Calculated properties

GGA-PBEsol predicts that Ga<sub>2</sub>InBP<sub>4</sub> (space group Pm, #6) has a density ρ of 4.278 g/cc, an average nearest-neighbour interatomic distance of 2.190 angstrom, a length of lattice vector a of 6.244 angstrom, a b lattice parameter of 3.712 angstrom, a unit-cell edge length c of 6.514 angstrom and a ∠(a, c) of the conventional cell of 90.13 °. GGA-PBE predicts that cadmium telluride (CdTe) (space group P6<sub>3</sub>/mmc, #194) has a density ρ of 6.850 g/cc, an average nearest-neighbour interatomic distance of 3.076 angstrom, a length of lattice vector a of 4.335 angstrom, a unit-cell edge length c of 7.151 angstrom and a shortest interatomic distance involving Cd of 3.076 angstrom. In the lab, CdTe (F-43m) shows a density of 5.85 g/cm³ (polycrystal, hot-pressed). GGA-PBEsol gives cubic cadmium(II) fluoride (uniaxial strain ε = -3% along [110]) a density ρ of 6.395 g/cc, an average nearest-neighbour interatomic distance of 2.304 angstrom, a distance from fluorine to the closest atom in its first coordination shell of 2.304 angstrom, a largest F–ligand distance in the first coordination shell of 2.362 angstrom and a strain averaged over the two transverse directions of 1.245 %. As measured, unstrained CdF2 (Fm-3m) has a density of 6.382 g/cm³ (293 K). GGA-PBEsol predicts that Sr2HfTiO6 (space group Fm-3m) (-1% biaxial strain in the (001) plane) has a density ρ of 6.566 g/cc, an average nearest-neighbour interatomic distance of 2.117 angstrom, a distance from strontium to the closest atom in its first coordination shell of 2.798 angstrom, a largest Sr–ligand distance in the first coordination shell of 2.820 angstrom and an out-of-plane strain ε<sub>⊥</sub> for the (001) orientation of 0.548 %. r²SCAN predicts that rutile HfO2 (space group P42/mnm) has a density ρ of 9.398 g/cc and a unit-cell edge length c of 3.206 angstrom. As measured, HfO2 (phase not stated) has a density of 10.2 g/cm³. PBE+D3(BJ) predicts that B4N3Sb (space group Imm2) has a density ρ of 3.221 g/cc, an average nearest-neighbour interatomic distance of 1.493 angstrom, a length of lattice vector a of 2.654 angstrom, a b lattice parameter of 12.91 angstrom, a unit-cell edge length c of 6.233 angstrom and an average nearest-neighbor distance at the 3-coordinate Sb site of 2.289 angstrom. PBE+D3(BJ) gives HfMoSe4 (space group P2/m) a density ρ of 7.709 g/cc, an average nearest-neighbour interatomic distance of 2.584 angstrom, a length of lattice vector a of 6.029 angstrom, a b lattice parameter of 3.477 angstrom, a unit-cell edge length c of 6.065 angstrom and a ∠(a, c) of the conventional cell of 90.07 °. GGA-PBEsol gives HfTaO<sub>4</sub> (space group P2<sub>1</sub>/c, #14) a density ρ of 9.730 g/cc, an average nearest-neighbour interatomic distance of 2.033 angstrom, a length of lattice vector a of 5.730 angstrom, a b lattice parameter of 4.798 angstrom, a unit-cell edge length c of 5.785 angstrom and a ∠(a, c) of the conventional cell of 114.7 °. GGA-PBEsol gives Ir<sub>5</sub>PdGe<sub>2</sub>Si (space group Amm2, #38) a density ρ of 15.88 g/cc, an average nearest-neighbour interatomic distance of 2.429 angstrom, a length of lattice vector a of 3.719 angstrom, a b lattice parameter of 11.11 angstrom, a unit-cell edge length c of 6.277 angstrom and a first-shell ⟨d⟩ at the Ir site of 2.656 angstrom. GGA-PBEsol gives ordered LiBa<sub>0.5</sub>Sr<sub>0.5</sub>Cl<sub>3</sub> (space group P4/mmm, #123) a density ρ of 3.479 g/cc, an average nearest-neighbour interatomic distance of 2.568 angstrom, a length of lattice vector a of 4.760 angstrom, a unit-cell edge length c of 9.509 angstrom and an average nearest-neighbor distance at the 2-coordinate Cl site of 2.379 angstrom. GGA-PBEsol gives double perovskite Cs2NaScCl6 (space group Fm-3m) a density ρ of 3.212 g/cc, an average nearest-neighbour interatomic distance of 2.741 angstrom, a length of lattice vector a of 10.41 angstrom and an average nearest-neighbor distance at the 2-coordinate Cl site of 2.604 angstrom. As measured, it has a = 10.488 Å (X-ray powder diffraction). PBE+D3(BJ) gives tungsten trisulphide (WS<sub>3</sub>) (space group P6/mmm, #191) a density ρ of 4.243 g/cc, an average nearest-neighbour interatomic distance of 2.330 angstrom, a length of lattice vector a of 9.039 angstrom, a unit-cell edge length c of 4.646 angstrom and a shortest interatomic distance involving W of 2.323 angstrom. GGA-PBEsol gives Pb3Zn2S3Se2 (space group R3m) a density ρ of 5.843 g/cc, an average nearest-neighbour interatomic distance of 2.543 angstrom, a length of lattice vector a of 4.046 angstrom, a unit-cell edge length c of 60.52 angstrom and an average nearest-neighbor distance at the 4-coordinate Pb site of 2.856 angstrom. r²SCAN predicts that HfZrSi2O8 (space group Immm) has a density ρ of 6.163 g/cc, an average nearest-neighbour interatomic distance of 1.846 angstrom, a length of lattice vector a of 5.918 angstrom, a b lattice parameter of 6.331 angstrom, a unit-cell edge length c of 6.528 angstrom and an average nearest-neighbor distance at the 6-coordinate Zr site of 2.071 angstrom. GGA-PBEsol gives MnBO<sub>3</sub> (space group R-3c, #167) a density ρ of 4.265 g/cc, an average nearest-neighbour interatomic distance of 1.512 angstrom, a length of lattice vector a of 4.609 angstrom, a unit-cell edge length c of 14.45 angstrom and an average nearest-neighbor distance at the 6-coordinate Mn site of 2.016 angstrom. GGA-PBEsol predicts that PbGa<sub>4</sub> (space group P4/nbm, #125) has a density ρ of 7.561 g/cc, an average nearest-neighbour interatomic distance of 2.793 angstrom and an average nearest-neighbor distance at the 8-coordinate Pb site of 3.146 angstrom. GGA-PBEsol gives Ti<sub>2</sub>N<sub>2</sub>O (space group Cmc2<sub>1</sub>, #36) a density ρ of 2.849 g/cc, an average nearest-neighbour interatomic distance of 1.845 angstrom, a length of lattice vector a of 10.03 angstrom, a b lattice parameter of 5.983 angstrom, a unit-cell edge length c of 5.427 angstrom and an average nearest-neighbor distance at the 4-coordinate Ti site of 1.881 angstrom. GGA-PBE predicts that LiAg2Ge (space group Fm-3m) has a density ρ of 7.376 g/cc, an average nearest-neighbour interatomic distance of 2.785 angstrom, a length of lattice vector a of 6.431 angstrom and an average nearest-neighbor distance at the 8-coordinate Ge site of 2.785 angstrom. In experiments on it, a = 6.326 Å (diffraction). PBE+D3(BJ) gives AsSb3Se2Te4 (space group R3m) a density ρ of 6.468 g/cc, an average nearest-neighbour interatomic distance of 2.908 angstrom, a length of lattice vector a of 4.137 angstrom, a unit-cell edge length c of 57.61 angstrom and an average nearest-neighbor distance at the 6-coordinate As site of 2.915 angstrom. rev-vdW-DF2 gives CdGe<sub>2</sub>Cl<sub>6</sub> (space group P-3m1, #164) a density ρ of 3.420 g/cc, an average nearest-neighbour interatomic distance of 2.680 angstrom, a length of lattice vector a of 3.876 angstrom, a unit-cell edge length c of 17.55 angstrom and an average nearest-neighbor distance at the 3-coordinate Cl site of 2.681 angstrom. GGA-PBEsol gives KScHf<sub>2</sub>Se<sub>6</sub> (space group Amm2, #38) a density ρ of 5.480 g/cc, an average nearest-neighbour interatomic distance of 2.668 angstrom, a length of lattice vector a of 10.20 angstrom, a b lattice parameter of 7.267 angstrom, a unit-cell edge length c of 7.479 angstrom and an average nearest-neighbor distance at the 5-coordinate Sc site of 2.739 angstrom. GGA-PBEsol predicts that Fe<sub>2</sub>Ni (space group P-3m1, #164) has a density ρ of 8.592 g/cc, an average nearest-neighbour interatomic distance of 2.481 angstrom, a length of lattice vector a of 2.482 angstrom, a unit-cell edge length c of 6.174 angstrom and a shortest interatomic distance involving Ni of 2.481 angstrom. GGA-PBEsol gives Li<sub>2</sub>NbAsO<sub>6</sub> (space group R3, #146) a density ρ of 4.499 g/cc, an average nearest-neighbour interatomic distance of 1.899 angstrom, a length of lattice vector a of 5.042 angstrom, a unit-cell edge length c of 13.97 angstrom and an average nearest-neighbor distance at the 6-coordinate As site of 1.856 angstrom. r²SCAN gives ZrTaInC (space group P-6m2) a density ρ of 9.881 g/cc, an average nearest-neighbour interatomic distance of 2.444 angstrom, a length of lattice vector a of 3.230 angstrom, a unit-cell edge length c of 14.85 angstrom and an average nearest-neighbor distance at the 3-coordinate Ta site of 2.199 angstrom. PBE+D3(BJ) predicts that tin ditelluride (SnTe<sub>2</sub>) (space group P-3m1, #164) has a density ρ of 6.823 g/cc, an average nearest-neighbour interatomic distance of 3.039 angstrom, a length of lattice vector a of 4.315 angstrom, a unit-cell edge length c of 5.643 angstrom and an average nearest-neighbor distance at the 6-coordinate Sn site of 3.039 angstrom. LDA predicts that Li<sub>2</sub>H (space group P-3m1, #164) has a density ρ of 0.768 g/cc, an average nearest-neighbour interatomic distance of 1.965 angstrom, a length of lattice vector a of 2.768 angstrom and an average nearest-neighbor distance at the 3-coordinate Li site of 1.965 angstrom. GGA-PBEsol predicts that cadmium metatantalate (CdTa<sub>2</sub>O<sub>6</sub>) (space group P4<sub>2</sub>/mnm, #136) has a density ρ of 8.495 g/cc, an average nearest-neighbour interatomic distance of 2.013 angstrom, a length of lattice vector a of 4.864 angstrom, a unit-cell edge length c of 9.423 angstrom and an average nearest-neighbor distance at the 6-coordinate Cd site of 2.279 angstrom. GGA-PBE gives LaSc<sub>3</sub>N<sub>4</sub> (space group Cmmm, #65) a density ρ of 5.140 g/cc, an average nearest-neighbour interatomic distance of 2.320 angstrom, a length of lattice vector a of 6.733 angstrom, a b lattice parameter of 9.485 angstrom, a unit-cell edge length c of 3.337 angstrom and an average nearest-neighbor distance at the 6-coordinate La site of 2.474 angstrom. GGA-PBE gives Zn<sub>7</sub>S<sub>4</sub>Se<sub>3</sub> (space group R3m, #160) (R3m chemical order, 43% hetero-pairs) a density ρ of 4.514 g/cc, an average nearest-neighbour interatomic distance of 2.383 angstrom, a length of lattice vector a of 3.938 angstrom and a unit-cell edge length c of 67.60 angstrom. GGA-PBEsol predicts that MoN (space group F-43m) has a density ρ of 7.508 g/cc, an average nearest-neighbour interatomic distance of 1.991 angstrom, a length of lattice vector a of 4.599 angstrom and an average nearest-neighbor distance at the 4-coordinate Mo site of 1.991 angstrom. In experiments on MoN (hexagonal), the density is 9.2 g/cm³ (298 K). GGA-PBE predicts that Hf3ZrO8 (space group P-43m) has a density ρ of 9.402 g/cc, an average nearest-neighbour interatomic distance of 2.099 angstrom, a length of lattice vector a of 5.108 angstrom and an average nearest-neighbor distance at the 4-coordinate Zr site of 2.039 angstrom. GGA-PBEsol gives SrFePb<sub>2</sub>S<sub>6</sub> (space group I-42m, #121) a density ρ of 4.882 g/cc, an average nearest-neighbour interatomic distance of 2.485 angstrom, a length of lattice vector a of 6.921 angstrom, a unit-cell edge length c of 10.65 angstrom and an average nearest-neighbor distance at the 4-coordinate Fe site of 2.437 angstrom.